DFT-PBEsol run on CuMn₄Zr in F4̄3m finished: volume = 12.5 Å³ per atom
r2SCAN+rVV10 run on Sn₃TaS₅TeSe₂ in Pm finished: volume = 24.9 Å³ per atom
DFT-HSE06 run on RuTaGe in P6̄m2 finished: volume = 15.1 Å³ per atom
HSE12s run on CuPt₂Co in P4/mmm finished: volume = 14.0 Å³ per atom
SCAN run on cubic perovskite CsCaCl3 in Pm-3m finished: volume = 31.4 Å³ per atom
DFT-HSE06 run on InAl₃P₃Bi in P3m1, at p = 1.5 GPa finished: volume = 23.8 Å³ per atom
SCAN run on Hf2InAl in I-4m2 finished: volume = 19.9 Å³ per atom
DFT-PBEsol run on Au₂K₂RbCsP₂ in Pm finished: volume = 29.6 Å³ per atom
SCAN run on 2H-carborundum, under uniaxial strain of +1.6% in the [11̄00] direction finished: volume = 10.4 Å³ per atom [experiment: unstrained SiC (P63mc): volume = 10.34 Å³/atom (diffraction)]
r2SCAN+D3(BJ) run on ZrSn₂Se₆ in R3̄ finished: volume = 26.5 Å³ per atom
DFT-PBEsol run on Zn₂SO in Pm finished: volume = 15.1 Å³ per atom
DFT-r2SCAN run on MoNbZr in P3m1 finished: volume = 18.5 Å³ per atom
HSE12 run on Au₂TiHf in P4mm finished: volume = 18.0 Å³ per atom
DFT-PBEsol run on chalcopyrite zinc tin nitride, at p = 5 GPa finished: volume = 13.0 Å³ per atom
DFT-PBEsol run on zinc monoxide in R3m finished: volume = 11.8 Å³ per atom [experiment: ZnO (P63mc): volume = 11.90 Å³/atom (293 K, diffraction)]
MACE-MPA-0 (machine-learned potential) run on lanthanum diarsenide in P2₁/m finished: volume = 24.5 Å³ per atom [experiment: LaAs2 (Cc): volume = 24.90 Å³/atom (295 K, diffraction)]
PET-OMAD-S (machine-learned potential) run on Mg₂SSe in R3̄m finished: volume = 18.8 Å³ per atom
DFT-HSE06 run on Al₃GaAs₃Sb in R3m finished: volume = 24.4 Å³ per atom
PET-MAD-S 1.6 (machine-learned potential) run on K₂Cs₂RbF₅ in C2/m finished: volume = 22.7 Å³ per atom
DFT-r2SCAN run on cadmium monoxide in I4/m finished: volume = 19.3 Å³ per atom [experiment: CdO (Fm-3m): volume = 12.94 Å³/atom (diffraction)]
r2SCAN+rVV10 run on Zn₂AgZr₃ in P4/mmm, -0.8% biaxial strain parallel to (001) finished: volume = 18.7 Å³ per atom
r2SCAN+rVV10 run on CdZnSi₂P₃As in P1 finished: volume = 20.5 Å³ per atom
DFT-PBEsol run on KBrCl2 in R-3m finished: volume = 27.8 Å³ per atom
AM05 run on AlCr₂Mo in Fm3̄m finished: volume = 13.2 Å³ per atom
DFT-r2SCAN run on ilmenite-type zinc tin trioxide in R3̄, +3% biaxial strain parallel to (0001) finished: volume = 11.8 Å³ per atom
GFN1-xTB (tight binding) run on C3GeSi6 in R3m finished: volume = 15.5 Å³ per atom
DFT-HSE06 run on alpha-plumbic oxide, under uniaxial strain of -0.5% in the [100] direction finished: volume = 13.5 Å³ per atom [experiment: unstrained PbO2 (Pbcn): volume = 13.49 Å³/atom (diffraction)]
PBEsol+D3 run on GaAgSeTe in Cc (remark: doubtful: this method may have relaxed the cell to another structure than the given one) finished: volume = 26.6 Å³ per atom
SevenNet-l3i5 (machine-learned potential) run on Rb2PdF3Br in Amm2 finished: volume = 24.4 Å³ per atom
MACE-MPA-0 (machine-learned potential) run on PdNi2Ga in P4/mmm finished: volume = 12.7 Å³ per atom
vdW-DF-cx run on Cu2ZnSiS2Te2 in C2, -1.5% biaxial strain in the (001) plane finished: volume = 22.0 Å³ per atom
SevenNet-0 (machine-learned potential) run on Zr₃HfO₂ in C2/m (remark: doubtful: it relaxed to a cell whose proportions differ from the given one's by over 8%) finished: volume = 16.2 Å³ per atom